Within r²SCAN+D3(BJ), carbon diselenide (#136) (external pressure of 3 GPa) is found to have an atomic volume of 24.0 Å³ per atom.

Sr6In2O (Fm-3m) (+0.5% uniaxial strain along [111]) was studied in HSE, where its atomic volume equals 34.3 Å³ per atom.

Cu3Nb (#221) was studied in MACE-MPA-0 (machine-learned potential), where its atomic volume equals 14.4 Å³ per atom.

CoMnPtV (#47) was studied in SevenNet-0 (machine-learned potential) (remark: doubtful: it relaxed to a cell whose proportions differ from the given one's by over 8%), where its atomic volume equals 13.4 Å³ per atom.

Within HSEsol+SOC, Mo3W3Si2 (R32) (+1% biaxial strain in the (0001) plane) is found to have an atomic volume of 14.5 Å³ per atom.

BaCu4Se3 (#63) was studied in GGA-PBEsol, where its atomic volume equals 19.4 Å³ per atom.

Within r²SCAN, Sc2Se2Te (#71) (under biaxial strain of +0.5% in the (001) plane) is found to have an atomic volume of 27.2 Å³ per atom.

Within vdW-DF-cx, In3S4 (#65) (-3% [010] uniaxial strain) is found to have an atomic volume of 22.6 Å³ per atom. As measured, unstrained In3S4 (Fd-3m) has a volume of 22.02 Å³/atom (diffraction).

Li2Ge4O9 (Pca21) was studied in r²SCAN, where its atomic volume equals 11.4 Å³ per atom. In experiments on it, the volume is 11.36 Å³/atom (298 K, diffraction).

Within LDA, Au2Ga2S3Te (C2) is found to have an atomic volume of 22.2 Å³ per atom.

Within r²SCAN, Ge3HfO8 (#3) is found to have an atomic volume of 9.9 Å³ per atom.

Within MACE-MPA-0 (machine-learned potential), NpRh2Ge2 (I4/mmm) is found to have an atomic volume of 17.8 Å³ per atom.

Within GGA-PBEsol, Hg7STe6 (#119) is found to have an atomic volume of 33.2 Å³ per atom.

Within r²SCAN, Al2MoO6 (#162) is found to have an atomic volume of 9.3 Å³ per atom.

body-centered cubic sulfur hexafluoride (external pressure of 8 GPa) was studied in r²SCAN+D3(BJ) (remark: doubtful: the pseudopotential, basis or grid may have caused an error), where its atomic volume equals 10.7 Å³ per atom. In experiments on SF6 (C2/m) at ambient pressure, the volume is 12.64 Å³/atom (diffraction).

In2Al5P3As4 (R3m) (at 4 GPa) was studied in r²SCAN, where its atomic volume equals 22.2 Å³ per atom.

Within r²SCAN+D3(BJ), carbon dioxide-III (#64) (external pressure of 8 GPa) is found to have an atomic volume of 10.3 Å³ per atom. In experiments on CO2 (Pa-3) at ambient pressure, the volume is 14.82 Å³/atom (150 K, diffraction).

Within r²SCAN+SOC, Mo2NiPt (#25) is found to have an atomic volume of 14.1 Å³ per atom.

Within MACE-MPA-0 (machine-learned potential), HfMn2O8Te (#65) (remark: doubtful: it relaxed to a cell whose proportions differ from the given one's by over 8%) is found to have an atomic volume of 12.0 Å³ per atom.

Ga6AsP5 (C222) (-1.6% uniaxial strain along [010]) was studied in GGA-PBEsol, where its atomic volume equals 20.4 Å³ per atom.

MnTe4Ti (#12) (external pressure of 8 GPa) was studied in r²SCAN+rVV10, where its atomic volume equals 23.3 Å³ per atom.

Within GGA-PBEsol, Au2Ni (#65) (Amm2 configuration) (remark: doubtful: it relaxed to a cell whose proportions differ from the given one's by over 8%) is found to have an atomic volume of 14.8 Å³ per atom.

Pt2ZnGe2 (P-3m1) was studied in HISS+SOC, where its atomic volume equals 16.6 Å³ per atom.

8H-ZnS (P63mc) was studied in MACE-MPA-0 (machine-learned potential), where its atomic volume equals 20.2 Å³ per atom. Experimentally, ZnS (P63mc) has a volume of 19.71 Å³/atom (8-layer polytype, diffraction).

Within r²SCAN, AgMn2Nb3 (#123) is found to have an atomic volume of 15.5 Å³ per atom.

copper cadmium tin selenide (#5) was studied in PET-OMAD-S (machine-learned potential), where its atomic volume equals 24.0 Å³ per atom. In experiments on Cu2CdSnSe4 (I-42m), the volume is 24.26 Å³/atom (diffraction).

AlAu2SnY (#129) was studied in r²SCAN, where its atomic volume equals 21.3 Å³ per atom.

Cd3Se3Te2Zn2 (#160) (external pressure of 2 GPa) was studied in r²SCAN, where its atomic volume equals 22.6 Å³ per atom.

Ge2NbTa2 (#127) was studied in r²SCAN+SOC, where its atomic volume equals 16.6 Å³ per atom.

L12 FePt3 (+1.6% [111] uniaxial strain) was studied in GGA-PBEsol (remark: not the ground state), where its atomic volume equals 14.4 Å³ per atom. Experimentally, unstrained FePt3 (Pm-3m) has a volume of 14.42 Å³/atom (diffraction).

Within EAM (force field), Ni3PtCu3 (R3m) is found to have an atomic volume of 11.8 Å³ per atom.

S6SeSn2Ta2Te (#8) was studied in r²SCAN, where its atomic volume equals 25.8 Å³ per atom.